When NiPS3 (C2/m) is measured, the ordered moment is 1.05 μB (monoclinic layered honeycomb, for Ni, quoted from earlier experiment). Calculations on nickel hexathiohypodiphosphate (NiPS3) [C2/m] with LDA yield a maximum local spin moment of 0.949 Bohr magnetons.
Calculations on Hf6VSb2 [P-62m] with BLYP (remark: doubtful: it includes the strain energy of another functional's geometry) yield a formation energy of -0.18 eV atom⁻¹.
Calculations on CsMgIrCl6 (cesium magnesium iridium chloride) [P312] with vdW-DF-cx yield a C33 of 31.14 GPa, a C44 of 7.63 GPa, an isotropic Poisson ratio (VRH) of 0.332, a longitudinal wave speed c_L in a polycrystal of 3.101 km s⁻¹, a transverse wave speed c_T in a polycrystalline solid of 1.555 km s⁻¹ and a θ_D from elastic constants of 168.5 K.
With GW (G0W0@HSE06), we obtain for InAlPAs [P3m1] a calculated energy band gap of 1.87 eV.
With HSE, we obtain for Ba4SnGe3O12 [P1] a volume per atom of 17.5 Å^3/atom.
Calculations on intermetallic CeNiAlGa3 [Cmcm] (constrained to the CeNiAlSi3 lattice) with HSE (remark: doubtful: it relaxed to a cell whose proportions differ from the given one's by over 8%) yield a calculated energy band gap of 0.00 eV.
With optB86b-vdW, we obtain for C2H8N4O3 [P21/c] (at 2 GPa) (remark: doubtful) an average electron effective mass of 2.22 m₀.
Calculations on UFeS3 (uranium iron sulfide) [Cmcm] ([001] axis strained by +2.4%, remaining dimensions unchanged) with LDA yield a N(E) within ~0.2 eV of E_F of 1.457 states/eV per atom, a spin polarization P close to the Fermi level of 85.65 %, a maximum local spin moment of 1.613 Bohr magnetons, an E(ε) − E(0) of 6.852 meV atom⁻¹ and a uniaxial stress (+ tensile, − compressive) of 5.499 GPa.